First-principles data

- Fe2CsSe3 (#63): AM05 (remark: not the ground state) total magnetic moment per atom 0.97 Bohr magnetons per atom
- Pb6C5Ge (P3m1): SevenNet-0 (machine-learned potential) frequency of the lowest Γ-point optical mode (negative values denote imaginary frequencies) 13.07 cm-1
- Cr (Im-3m), at 6 GPa: ADP (force field) mean atomic volume 11.6 A^3/atom; vs experiment: Cr (Im-3m) at ambient pressure: volume 11.99 Å³/atom (diffraction)
- ordered Ga0.4Al0.6As (#119), (001) plane strained biaxially by -1.6%: CHGNet 0.3.0 (machine-learned potential) mean atomic volume 23.5 A^3/atom
- TlCsF3 (#221): DFT-PBE Poisson's ratio ν_H in the Hill approximation 0.333, v_L (polycrystal) 3.243 km/s, transverse elastic wave velocity in the polycrystal 1.622 km/s, Debye temperature (elastic) 193.3 K
- Ni3Pt5Ge2Si6 (#6), under uniaxial strain of +1.5% in the [100] direction: DFT-PBE average DOS within approximately ±0.4 eV of the Fermi level 0.308 states/eV per atom, strain-induced change in total energy 1.970 meV per atom, σ (uniaxial, tension positive) 2.766 GPa
- SrPbPI (Pmm2): PBE0 calculated energy gap 1.30 eV
- HgMg3S2Se2 (P3m1), -1% biaxial strain in the (11-20) plane: GW (G0W0@PBE) calculated smallest direct gap 1.913 eV
- ordered CoGe0.25Si0.75 (#146), under uniaxial strain of -1% in the [11-20] direction: MACE-MPA-0+D3(BJ) (machine-learned potential) strain-induced change in total energy 1.195 meV per atom, σ (uniaxial, tension positive) -3.567 GPa
- 2H-SiC, (0001) plane strained biaxially by -0.75%: non-SCC DFTB (tight binding) mean atomic volume 10.4 A^3/atom; vs experiment: unstrained SiC (P63mc): volume 10.34 Å³/atom (diffraction)
- YLuO3 (#156): optB88-vdW (remark: without LO-TO splitting) maximum zone-center phonon frequency (no LO-TO splitting) 510 cm-1
- WMoC (P3m1): revPBE calculated energy gap 0.00 eV
- NbZrHf2O8 (#38): TPSS calculated energy gap 0.00 eV
- HfSiC2 (P63mc), -1.6% biaxial strain in the (0001) plane: DFT-PBEsol hole effective mass m_h* harmonically averaged over directions 0.249 mₑ, average of the two in-plane principal stresses (tension taken as positive) -4.709 GPa
- baddeleyite-type HfO2, (100) plane strained biaxially by -1.5%: DFT-PBE mean atomic volume 11.6 A^3/atom; vs experiment: unstrained HfO2 (P21/c): volume 11.53 Å³/atom (diffraction)
- ordered Cd0.25Zn0.75Te (#8): DFT (LDA) calculated smallest direct gap 0.840 eV
- ZnPtSeTe (#123): DFT (r2SCAN) length of lattice vector a 3.865 Å, cell parameter along the c axis 5.446 Å, calculated density 9.534 g/cc, average nearest-neighbour interatomic distance 2.723 Å, minimum first-shell distance around Zn 2.723 Å, maximum first-shell bond length around zinc 2.733 Å
- SnCd3Ga2O8 (#8): mBJ calculated energy gap 1.73 eV
- CrAgTe2 (#160), (0001) plane strained biaxially by +3%: DFT (LDA) (remark: without LO-TO splitting) maximum zone-center phonon frequency (no LO-TO splitting) 215 cm-1
- Be (#194): PET-OMAD-S (machine-learned potential) (remark: without LO-TO splitting) maximum zone-center phonon frequency (no LO-TO splitting) 701 cm-1
- GaAl3O6 (R3): PBE0@PBE calculated smallest direct gap 7.439 eV; vs experiment: GaAl3O6 (alloy, R-3c): band gap 7.88 eV (film, XPS energy-loss onset)
- AlBN2 (#25): rev-vdW-DF2 effective mass of electrons 0.48 mₑ
- perovskite CoKF3: DFT (r2SCAN) (remark: doubtful) average DOS within approximately ±0.4 eV of the Fermi level 0.770 states/eV per atom
- h-BN (#194), -3% [1-100] uniaxial strain, lateral dimensions fixed: HSE06@PBE (remark: doubtful: the cell may not be fully relaxed) calculated energy gap 4.94 eV; vs experiment: unstrained BN (hexagonal, P63/mmc): band gap 6.4 eV (approximate)
- Al2In3Sc2N7 (#160), under uniaxial strain of +1.5% in the [0001] direction: DFT (r2SCAN) calculated smallest direct gap 2.326 eV
- theta-TaN, under uniaxial strain of +2.4% in the [0001] direction: DFT (r2SCAN) mean atomic volume 10.9 A^3/atom; vs experiment: unstrained TaN (P-6m2): volume 10.78 Å³/atom (diffraction)
- Co2PdPtNi2 (P3m1), +1.6% uniaxial strain along [0001]: r²SCAN+rVV10 average DOS within approximately ±0.2 eV of the Fermi level 0.987 states/eV per atom, near-E_F spin polarization -70.37 %, maximum spin magnetic moment on a single atom 2.112 Bohr magnetons
- Li2SbNbO6 (R3): DFT-PBEsol E_form -2.22 eV atom⁻¹
- ZnCuSe2 (#26): DFT-PBE calculated density 5.358 g/cc, average nearest-neighbour interatomic distance 2.415 Å, length of lattice vector a 3.918 Å, lattice parameter b 6.852 Å, cell parameter along the c axis 6.622 Å, ⟨d⟩ from the Se site to its 4 NNs 2.436 Å
- ordered PbHf0.5Ti0.5O3 (#38): SevenNet-0 (machine-learned potential) frequency of the lowest Γ-point optical mode (negative values denote imaginary frequencies) 29.67 cm-1
- CuLi2Sb (#216): DFT-PBEsol length of lattice vector a 6.254 Å, calculated density 5.408 g/cc, average nearest-neighbour interatomic distance 2.708 Å, minimum first-shell distance around Li 2.708 Å, maximum first-shell bond length around lithium 2.708 Å
- β-Ga2O3, (100) plane strained biaxially by +1%: DFT-PBEsol strain-induced change in total energy 1.452 meV per atom, average of the two in-plane principal stresses (tension taken as positive) 2.303 GPa